Calculated properties

Compound  Symmetry  Method  Result  expt.
Th2RhSi3  Imm2, no. 44  r2SCAN  formation energy -0.96 eV atom⁻¹  -
LiMg2TcN4  Cmc2_1, no. 36  r2SCAN with independent particles and HSE06's gap, at long wavelengths  static birefringence Δn (IPA) 0.027; zero-frequency IPA refractive index n(0) 2.41  -
Ca2Pd3Al  R-3m, no. 166  r2SCAN  formation energy -0.82 eV atom⁻¹  -
K4Sr2As2O  I4/mmm, no. 139  HSE06  theoretical minimum direct band gap 1.96 eV  -
Cs2AgIrF6  Fm-3m, no. 225  r2SCAN  high-frequency dielectric constant ε∞ (r2SCAN) 2.96  -
NaBe4As4  Cmmm, no. 65  r2SCAN+rVV10  theoretical band gap 0.00 eV  -
sodium azide  I4/mcm, no. 140  r2SCAN  ρ_calc 2.13 g/cc; decomposition energy ΔEd (compound minus competing phases) 38 meV per atom; cohesive energy (E_coh) 3.95 eV atom⁻¹  NaN3 (hexagonal, R-3m): density 1.846 g/cm³ (293 K)
KIrB  Cmce  a learned potential, on a structure that the potential relaxed and DFT didn't  V_MLIP (MLIP-relaxed geometry, not DFT-relaxed) 20.80 Å³ per atom; ΔEf with both energy and relaxation from an ML potential instead of DFT 0.142 eV atom⁻¹; MLIP energy above competing phases (MLIP-relaxed structure, no DFT relaxation) 286 meV per atom  -
SrZn2Ge2  I4/mmm, no. 139  r2SCAN  ρ_calc 5.96 g/cc; cohesive energy (E_coh) 2.92 eV atom⁻¹; density of states at the Fermi level 0.165 per eV per atom  -
YBiAl2O6  R3, no. 146  HSE06  high-frequency relative permittivity 4.62; lowest zone-centre optical mode frequency 99 cm⁻¹; highest zone-centre phonon wavenumber with the longitudinal-optical (LO) correction 764 cm⁻¹  -
niobium triiodide  P6_3/mcm, no. 193  r2SCAN+D4  total magnetic moment per atom 0.00 μ_B/atom  -
AlICl6  P2_1, no. 4  r2SCAN+D4  cell volume per atom 29.8 Å³ per atom  volume 28.75 Å³/atom (diffraction)
NbZnAl2  I-4m2, no. 119  r2SCAN  cell volume per atom 15.6 Å³ per atom  -
KBi(CO3)2  C2/c, no. 15  r2SCAN  cell volume per atom 14.2 Å³ per atom  -
LaBi2O3Cl3  P2_1/m, no. 11  r2SCAN+D4  formation energy -2.18 eV atom⁻¹  -
KI5O12  C2, no. 5  DD-r2SCANH with spin-orbit coupling  theoretical band gap 4.71 eV  -